Calculated properties

Q: What does r2SCAN give for CoTe [P6₃/mmc]?
A: The calculated VBM–CBM gap is 0.0 eV.

Q: What does r2SCAN give for Zr₂CO [R-3m]?
A: The area-weighted mean surface energy from the Wulff construction is 1.70 J/m², the ECS flatness is 1.41, the degree of elongation of the equilibrium particle shape is 1, the sphericity of the Wulff shape is 0.87 and the formation energy at a particle size of 5 nm is -1.783 eV per atom.

Task: estimate the r2SCAN result for V6WO14 [P42/mnm] (remark: the magnetic order is undecided).
Answer: magnetic moment per atom 0.4 μ_B/atom

Task: estimate the r2SCAN result for Hf₄NbC₄N [C2/m].
Answer: cell volume per atom 12 Å³/atom

Q: What does HSEsol give for Cs₈Ta₈Si₈PoS₃₉ [P1]?
A: The magnetic moment per atom is 0.0 μ_B/atom.

Task: estimate the r2SCAN result for a NdRuGe(001) slab [P4/nmm].
Answer: specific surface energy 0.6 J/m²

Task: estimate the r2SCAN+rVV10 result for La₃₂CTe₂₃ [I-4].
Answer: cell volume per atom 31 Å³/atom

Task: estimate the r2SCAN+rVV10 result for a Ba₂RhZn(0001) slab [P6₃/mmc].
Answer: work function 2.5 eV

Q: What does r2SCAN+rVV10 give for KY₆O₆ [I4/mmm]?
A: The cell volume per atom is 24 Å³/atom.

Q: What does r2SCAN give for Co3Pt [P21/m]?
A: The energy of the lowest non-ferromagnetic order relative to the ferromagnetic state is 33 meV per magnetic atom.

Task: estimate the r2SCAN result for CsTi2O4F [Pna21].
Answer: electron self-trapping energy 0.78 eV, electron polaron level below the CBM 1.77 eV and self-trapping energy EST of an electron polaron on a metal or metalloid atom 0.78 eV

Q: What does the RPA on parting layers (on PBEsol's orbitals, with r2SCAN+rVV10's spacing and relaxation) give for Sc2Ge2S5 [P-3m1]?
A: The RPA interlayer binding energy is 14.6 meV/Å^2.

Task: estimate the HSE06 result for BaCaAu₄O₈ [I-4].
Answer: formation energy -1.0 eV per atom

Task: estimate the r2SCAN+rVV10 result for a RbLaZn₂Sb₂O(001) slab [P4/nmm].
Answer: specific surface energy 0.2 J/m²

Q: What does r2SCAN+rVV10 give for Ba24Th7TiS56 [Amm2]?
A: The calculated VBM–CBM gap is 1.8 eV.

Q: What does RPBE give for the (001) surface of La2In5Te2 [I4/mmm] (slab: large)?
A: The RPBE adsorption energy of CO is -0.27 eV.

Q: What does r2SCAN give for Ru4B3 [P63mc]?
A: The ρ is 9.73 g cm⁻³, the decomposition energy (negative if stable) is 37 meV atom⁻¹, the cohesive energy is 6.52 eV per atom and the total DOS at the Fermi energy is 0.24 per eV per atom.

Q: What does HSE06, as a correction to r2SCAN give for an Ac₂S₃(010) slab [Pnma] (atoms: as cut)?
A: The ionisation energy calculated with HSE06 is 4.71 eV and the electron affinity χ calculated with HSE06 is 2.59 eV.

Q: What does HSE06 give for zircon-type ScVO₄ [I4₁/amd]?
A: The calculated direct band gap is 4.25 eV, the ρ is 3.79 g cm⁻³ and the decomposition energy (negative if stable) is -18 meV atom⁻¹.
As measured, it has an optical gap of 3.49 eV (77 K, lowest band of the luminescence excitation spectrum) and a density of 3600 kg/m³.

Q: What does r2SCAN+rVV10 give for Pt₃CuAg₂ [P-3m1]?
A: The incompressibility is 203 GPa.

Task: estimate the r2SCAN result for 6H-BaRuO₃.
Answer: ρ 7.07 g cm⁻³, decomposition energy (negative if stable) -27 meV atom⁻¹, cohesive energy 5.42 eV per atom and total DOS at the Fermi energy 0.24 per eV per atom

Q: What does HSE06 give for LaLuSiO₅ [P2₁/c]?
A: The calculated direct band gap is 6.29 eV.

Q: What does r2SCAN give for Sc₃Mg₂B₄ [P-3m1]?
A: The formation energy is -0.6 eV per atom.

Task: estimate the HSEsol result for Cu₁₆Zn₈Sn₈OTe₇Se₂₄ [P1].
Answer: cell volume per atom 24 Å³/atom